Computed values

| Crystal | Symmetry | Case | Method | Remark | Computed band-gap energy [eV] | experiment |
|---|---|---|---|---|---|---|
| InGaSeS | P3m1 | - | PBEsol+D3(BJ) | - | 0.50 | - |
| zinc-blende HgTe(1 1 0) | - | t_film = 4.6 Å | GGA-PBE | - | 1.30 | bulk HgTe (zincblende, F-43m): band gap 0.0 eV (298 K, zero-gap, direct) |
| NbMoReS6 | No. 8 | 2D sheet, 2 monolayers | PBE0 | - | 1.93 | - |
| Hf2TiGeO8 | No. 47 | - | GGA-PBEsol | - | 1.59 | - |
| MgCd5O6 | No. 5 | - | GGA-PBEsol | doubtful: the gap is so narrow that the bands may be crossed or inverted | 0.09 | - |
| InGaN2(11-20) | No. 156 | t_film = 5.0 Å | RPBE | - | 0.74 | In0.5Ga0.5N (alloy, wurtzite, P63mc): band gap 1.75 eV (film, 295 K, optical absorption) |
| BiSb | No. 11 | - | HSEsol | - | 0.00 | - |
| Mo2SSe3 | No. 10 | 2D sheet, 3 monolayers | HSE06@PBE | - | 1.35 | - |
| BiNbO4(0 1 0) | No. 13 | t_film = 17.2 Å | HSE06@PBE | - | 3.92 | bulk BiNbO4 (phase not stated): band gap 2.6 eV |
| beta-NaFeO2-type ZnGeN2(1 0 0) | - | t_film = 13.5 Å | HSE06@PBE | - | 2.42 | bulk ZnGeN2 (Pna21): band gap 3.2 eV (powder, diffuse reflectance at room temperature) |
| MnZn(1 1 0) | No. 221 | t_film = 17.0 Å | GGA-PBE | not the ground state | 0.00 | - |
| MgGeN2 | R3m | (11-20) surface, 4.8 Å film | HSE06@PBE | - | 1.81 | MgGeN2 (Pna21): band gap 4.28 eV (film, optical transmittance) |
| MgCdTe2(1 1 0) | No. 122 | t_film = 6.9 Å | PBE0@PBE | - | 3.31 | - |
| MgAl2O4 spinel | Fd-3m | - | PBE+D3(BJ) | - | 5.64 | - |
| CdAg | No. 187 | - | PBE+D3 | - | 0.00 | CdAg (Pm-3m): band gap 0 eV (metallic, no gap) |
| InAlGaN3 | Cc | - | r2SCAN+D3(BJ) | - | 2.17 | - |